Calculated properties

We ran DFT (LDA) on SnSi4C3Ge2 [R3m, no. 160] (P = 2 GPa) and found that its DOS within ~0.2 eV of EF is 0.131 states/eV per atom.
When sulvanite-type copper tantalum selenide (+2.4% [111] uniaxial strain, lateral dimensions fixed) is calculated with DFT-r2SCAN, the computed energy gap is 1.8 eV. Measurements on unstrained Cu3TaSe4 (P-43m) find a band gap of 2.35 eV.